Q: What does r2SCAN give for Hf substituting for Y in C14 YOs₂ in P6₃/mmc (25% Hf)?
A: The a-axis lattice constant is 5.241 Å, the cell length c is 8.837 Å, the doped-site bond distance d_avg, averaged over the 16 nearest neighbours is 3.125 Å and the atomic volume change ΔΩ/Ω0 is -2.026 %.

Q: What does PBEsol give for HfTa₂C₃ in Immm?
A: The a-axis lattice constant is 3.177 Å, the unit cell dimension b is 4.487 Å, the cell length c is 9.526 Å, the density is 14.10 g/cm3, the mean NN distance is 2.236 Å and the min. internuclear distance is 2.234 Å.

Q: What does PBEsol give for In substituting for Si (site 1 of 2) in SnGe₂Si₃N₈ in C2 (1 in 6)?
A: The a-axis lattice constant is 9.702 Å, the unit cell dimension b is 6.861 Å, the cell length c is 6.879 Å, the doped-site bond distance d_avg, averaged over the 4 nearest neighbours is 2.084 Å and the atomic volume change ΔΩ/Ω0 is 4.548 %.

Q: What does LDA give for SrCaC2As4 in Pmmm?
A: The a-axis lattice constant is 5.344 Å, the unit cell dimension b is 5.361 Å and the cell length c is 6.868 Å.

Experiment gives WSi2 (I4/mmm) a = 3.212, c = 7.88 Å (tetragonal).
Task: estimate the PBEsol result for C11b WSi₂.
Answer: a-axis lattice constant 3.204 Å and cell length c 7.819 Å

When Hf2Au (I4/mmm) is measured, a = 3.231, c = 11.606 Å (X-ray powder diffraction).
Task: estimate the PBEsol result for Hf2Au in I4/mmm.
Answer: a-axis lattice constant 3.206 Å, cell length c 11.52 Å, density 15.54 g/cm3, mean NN distance 2.935 Å and min. internuclear distance 2.935 Å

Experimentally, HfRh3 (Pm-3m) has a = 3.911 Å (diffraction).
Q: What does r2SCAN give for HfRh3 in Pm-3m?
A: The a-axis lattice constant is 3.915 Å, the density is 13.48 g/cm3, the mean NN distance is 2.769 Å and the min. internuclear distance is 2.769 Å.

Task: estimate the PBE result for InGa₃N₄ in P3m1.
Answer: a-axis lattice constant 3.302 Å and cell length c 10.82 Å

Task: estimate the PBEsol result for PbSnTeSe in P4/mmm.
Answer: a-axis lattice constant 4.407 Å, cell length c 6.205 Å, density 7.338 g/cm3, mean NN distance 3.102 Å, avg. distance from Te to its 6 NNs 3.111 Å and avg. distance from Se to its 6 NNs 3.111 Å

Task: estimate the r2SCAN result for Hg substituting for B (site 4 of 4) in B₆P₅N in Cm (1 in 24).
Answer: a-axis lattice constant 5.455 Å, unit cell dimension b 9.449 Å, cell length c 5.402 Å, ⟨dNN⟩ at the dopant site 2.198 Å and atomic volume change ΔΩ/Ω0 3.677 %

Q: What does LDA give for Ge substituting for Sn (site 2 of 2) in Ag5NiSn2 in Pmm2 (12.5% Ge)?
A: The a-axis lattice constant is 4.577 Å, the unit cell dimension b is 5.657 Å, the cell length c is 5.109 Å, the doped-site bond distance d_avg, averaged over the 12 nearest neighbours is 2.808 Å and the atomic volume change ΔΩ/Ω0 is -0.507 %.

Task: estimate the PBE+D3(BJ) result for TaWS₄ in Cm.
Answer: a-axis lattice constant 11.99 Å, unit cell dimension b 3.233 Å and cell length c 5.613 Å

Q: What does r2SCAN give for Au substituting for Rh in Zr₂Rh in I4/mcm (1 in 8)?
A: The a-axis lattice constant is 6.542 Å, the cell length c is 5.596 Å, the doped-site bond distance d_avg, averaged over the 10 nearest neighbours is 2.858 Å and the atomic volume change ΔΩ/Ω0 is 0.408 %.

Q: What does r2SCAN give for Ga₃AsSb₂ in I4̄m2?
A: The a-axis lattice constant is 4.229 Å and the cell length c is 17.94 Å.

Q: What does r2SCAN give for Zr₄TiCN₄ in Immm?
A: The a-axis lattice constant is 3.229 Å, the unit cell dimension b is 4.537 Å and the cell length c is 16.11 Å.

Experimentally, InNbO4 (P2/c) has a = 4.836, b = 5.771, c = 5.144 Å (powder X-ray diffraction, on the paper's own axes).
Task: estimate the r2SCAN result for wolframite-type InNbO₄.
Answer: a-axis lattice constant 4.863 Å, unit cell dimension b 5.803 Å and cell length c 5.158 Å

Task: estimate the PBE result for Na substituting for Mg in Mg₂CoO₄ in Fd3̄m (1 in 8).
Answer: a-axis lattice constant 8.452 Å, doped-site bond distance d_avg, averaged over the 6 nearest neighbours 2.248 Å and atomic volume change ΔΩ/Ω0 1.618 %

Q: What does PBE give for a sheet of TiGaCl6?
A: The a-axis lattice constant is 6.273 Å and the thickness t measured between outermost atomic centres is 2.748 Å.

Task: estimate the PBE result for Ba₂ZrSnO₆ in P4/mmm.
Answer: a-axis lattice constant 4.224 Å, cell length c 8.377 Å, density 6.452 g/cm3, mean NN distance 2.270 Å and avg. distance from Sn to its 6 NNs 2.100 Å

Task: estimate the r2SCAN result for BiSbTe₃ in C2/m.
Answer: a-axis lattice constant 19.18 Å, unit cell dimension b 4.365 Å, cell length c 8.476 Å, density 6.730 g/cm3, mean NN distance 2.934 Å and angle between the a and c axes of the conventional cell 97.07 degrees

Q: What does PBE+D3(BJ) give for Cl substituting for S (site 7 of 7) in Sn₄S₇Se in P3m1 (1 in 21)?
A: The a-axis lattice constant is 3.701 Å, the cell length c is 23.39 Å, the doped-site bond distance d_avg, averaged over the 3 nearest neighbours is 2.776 Å and the atomic volume change ΔΩ/Ω0 is 1.077 %.

Q: What does PBEsol give for WSiC₂ in P3m1?
A: The a-axis lattice constant is 3.092 Å and the cell length c is 11.09 Å.

Q: What does PBEsol give for Ni substituting for vanadium in V₂N₃ in P3̄m1 (1 in 14)?
A: The a-axis lattice constant is 2.779 Å, the cell length c is 6.206 Å, the doped-site bond distance d_avg, averaged over the 6 nearest neighbours is 2.097 Å and the atomic volume change ΔΩ/Ω0 is 0.074 %.

Task: estimate the PBEsol result for Ti substituting for Ta in TaRu in R-3m (1 in 16).
Answer: a-axis lattice constant 2.925 Å, cell length c 12.71 Å, doped-site bond distance d_avg, averaged over the 12 nearest neighbours 2.792 Å and atomic volume change ΔΩ/Ω0 -0.268 %